Computed values

formula & symmetry & system & method & remark & average volume per atom [A^3/atom] & measured \\
\hline
rhombohedral NbV2MoS6 & R3, no. 146 & +0.5% biaxial strain parallel to (0001) & BLYP & doubtful: it relaxed to a cell whose proportions differ from the given one's by over 8% & 18.7 & - \\
cubic BaCaTi2O6 & Fm-3m, no. 225 & +1% biaxial strain parallel to (110) & rigid-ion Morse (force field) & - & 12.3 & - \\
Mo2MnB2 & P4/mbm & - & GGA-PBE & - & 10.6 & - \\
monoclinic Nb2Se3 & P2_1/m, no. 11 & - & r²SCAN & - & 20.6 & volume 20.02 Å³/atom (diffraction) \\
Sc4Ir7Co & C2/m & +2.4% uniaxial strain along [001] & GGA-PBEsol & - & 16.1 & - \\
tetragonal In2AlAs3 & I-4m2, no. 119 & - & r²SCAN & - & 26.5 & - \\
B1 niobium monocarbide & - & at a pressure of 1.5 GPa & BLYP & - & 11.6 & NbC (Fm-3m) at ambient pressure: volume 11.16 Å³/atom (diffraction) \\
monoclinic Mg2Zn3O5 & Cm, no. 8 & uniaxially strained by +0.5% along [100] & DFT-LDA & - & 11.5 & - \\
monoclinic Cs2NaFe3F12 & C2/m, no. 12 & - & PBE+U & - & 17.2 & - \\
strontium carbide-I & - & uniaxially strained by +2% along [001] & GGA-PBE & - & 19.5 & unstrained SrC2 (I4/mmm): volume 19.09 Å³/atom (diffraction) \\
rhombohedral Sn2C3Si3 & R3m, no. 160 & - & PET-OMAD-S (machine-learned potential) & - & 15.3 & - \\
hexagonal TaPBr & P-6m2, no. 187 & - & PBE+D3(BJ) & - & 19.2 & - \\
monoclinic Mg2ZnO3 & C2/m, no. 12 & C2/m ordered phase, 44% dissimilar pairs & MACE-MPA-0 (machine-learned potential) & - & 9.8 & - \\
trigonal In2AlGaN4 & P3m1, no. 156 & uniaxially strained by +0.8% along [11-20] & SevenNet-l3i5 (machine-learned potential) & - & 13.6 & - \\
orthorhombic NiSBr & Pmmn, no. 59 & - & rev-vdW-DF2 & - & 19.9 & - \\
monoclinic TiTaNb2N4 & P2/m, no. 10 & at a pressure of 2.5 GPa & GGA-PBEsol & - & 10.2 & - \\
CuGaSeTe & Cc & - & GGA-PBE & - & 25.4 & - \\
In4As3Sb & Cm & - & GGA-PBEsol & - & 29.8 & - \\
orthorhombic NbWO5 & Amm2, no. 38 & - & SevenNet-l3i5 (machine-learned potential) & - & 14.4 & - \\
wurtzite tin carbide & - & +1.5% biaxial strain parallel to (0001) & PET-MAD-S 1.6 (machine-learned potential) & - & 16.5 & - \\
monoclinic La3Ga2Al2Cl & Cm, no. 8 & uniaxially strained by +1.6% along [010] & MACE-MPA-0 (machine-learned potential) & - & 25.0 & - \\
trigonal WMoSe3S & P3m1, no. 156 & - & PBE+D3(BJ) & - & 19.1 & - \\
orthorhombic Ti2NbVSi4 & Pmmm, no. 47 & -1.5% biaxial strain parallel to (001) & GGA-PBEsol & - & 14.0 & - \\
trigonal CdZn2S2Se & P3m1, no. 156 & -2.4% biaxial strain parallel to (0001) & GGA-PBEsol & - & 21.3 & - \\
trigonal VW7N8 & P3m1, no. 156 & uniaxially strained by -0.75% along [0001] & PET-MAD-S 1.6 (machine-learned potential) & - & 9.9 & - \\
TaW2MoS8 & Pmm2 & - & GFN1-xTB (tight binding) & - & 17.0 & - \\
rhombohedral CaHgC2O6 & R-3, no. 148 & - & GGA-PBEsol & - & 12.2 & - \\
RuAl2 & I4/mmm & +1% uniaxial strain along [100] & GGA-PBEsol & - & 13.8 & - \\
monoclinic MgZn3O4 & Cc, no. 9 & -1% biaxial strain parallel to (001) & PET-OMat-S (machine-learned potential) & - & 12.2 & - \\
monoclinic Hf2CN & C2/m, no. 12 & R-3m ordered phase & SevenNet-l3i5 (machine-learned potential) & - & 12.1 & - \\
cubic Ba4GeBr4 & P-43m, no. 215 & - & PET-OMat-S (machine-learned potential) & - & 48.7 & - \\
monoclinic GeSiO4 & Cc, no. 9 & +1.6% biaxial strain parallel to (001) & MACE-MPA-0 (machine-learned potential) & - & 16.9 & - \\